Calculations on ordered Mg₀.₅Zn₀.₅O [P3m1] with GW (G0W0@PBEsol) yield a computed band gap Eg of 3.53 eV. Measurements on Mg0.5Zn0.5O (alloy, P63mc) find a band gap of 4.5 eV (film).